First-principles data

When Ca$_2$Ga$_2$O$_5$ in Ima2 is calculated with DFT-r2SCAN, the computed least direct gap is 3.00 eV.

When IrO$_7$Sc$_3$ in Pm is calculated with DFT-HSE06, the computed least direct gap is 1.84 eV.

We ran HSE06+D3 on CdAlSbTe in R3m and found that its computed least direct gap is 2.01 eV, its computed band gap with spin-orbit coupling is 1.75 eV, its density is 5.30 g/cm³ and its energy above competing phases is 17 meV/atom.

When magnesium thiochromite in Fd$\bar{3}$m is calculated with DFT-HSE06, the computed least direct gap is 2.86 eV.

We ran DFT-HSE06 on chalcopyrite silver gallium selenide and found that its computed least direct gap is 1.43 eV and its computed band gap with spin-orbit coupling is 1.37 eV. When it is measured, the band gap is 1.7 eV (optical absorption edge).

We ran DFT-HSE06 on Cd$_3$Mg$_2$Se$_5$ in Cmc2$_1$ and found that its computed least direct gap is 2.41 eV.

We ran DFT-HSE06 on F$_6$PdZr in R$\bar{3}$ and found that its computed least direct gap is 4.37 eV.

We ran DFT-HSE06 on Mg$_2$O$_9$V$_4$ in C2/c and found that its computed least direct gap is 1.11 eV.